zinc-blende CuCl (F-43m); PET-OMAD-S (machine-learned potential); volume 18.5 Å³/atom [expt.: volume = 19.90 Å³/atom (diffraction)]